{"compound": "monoclinic CrCl3", "measured": "a = 5.958, b = 10.333, c = 6.11 Å (powder X-ray diffraction with Si standard, on the paper's own axes)", "method": "MS2", "a [Å]": 6.014, "b-axis lattice constant [Å]": 10.416, "unit-cell parameter c [Å]": 6.512, "β angle [deg]": 107.08}
{"compound": "SmScO3", "space_group": "Pnma", "measured": "a = 5.762, b = 7.967, c = 5.534 Å (diffraction, on the paper's own axes)", "method": "AM05", "a [Å]": 5.746, "b-axis lattice constant [Å]": 7.941, "unit-cell parameter c [Å]": 5.487}
{"compound": "V2AlC MAX phase", "measured": "a = 2.913, c = 13.14 Å (H phase (Cr2AlC type))", "method": "HSE06+D3", "a [Å]": 2.831, "unit-cell parameter c [Å]": 12.823}
{"compound": "CeOs4P12", "space_group": "#204", "measured": "a = 8.063 Å (filled skutterudite, LaFe4P12 type)", "method": "revPBE", "a [Å]": 8.145}
{"compound": "double perovskite Ba2YTaO6", "space_group": "#225", "measured": "a = 8.423 Å (powder, X-ray diffraction)", "method": "r2SCAN0", "a [Å]": 8.419}
{"compound": "rutile-type CoF2", "measured": "a = 4.695, c = 3.177 Å (rutile)", "method": "GGA-PBE", "a [Å]": 4.737, "unit-cell parameter c [Å]": 3.214}
{"compound": "pyrochlore Sn2Ta2O7", "measured": "a = 10.57 Å (sukulaite)", "method": "HSE06 hybrid DFT", "a [Å]": 10.617}
{"compound": "CsCl-type TlCl", "measured": "a = 3.834 Å (CsCl type, 298 K)", "method": "vdW-DF-cx", "a [Å]": 3.785}
{"compound": "LuFe2O4", "space_group": "#166", "measured": "a = 3.433, c = 25.227 Å (rhombohedral layered LuFe2O4, ceramic, hexagonal setting, X-ray diffraction)", "method": "BLYP", "a [Å]": 3.452, "unit-cell parameter c [Å]": 25.799}
{"compound": "1T-PtS2", "space_group": "#164", "measured": "a = 3.543, c = 5.039 Å (Cd(OH)2 type, 293 K, X-ray powder diffraction)", "method": "OFR2", "a [Å]": 3.550, "unit-cell parameter c [Å]": 5.289}
{"compound": "L21 Cu2NiSn", "measured": "a = 5.966 Å", "method": "r2SCAN meta-GGA", "a [Å]": 5.996}
{"compound": "ThSi", "space_group": "#62", "measured": "a = 7.88, b = 4.15, c = 5.89 Å (diffraction, on the paper's own axes)", "method": "HSEsol", "a [Å]": 7.872, "b-axis lattice constant [Å]": 4.114, "unit-cell parameter c [Å]": 5.874}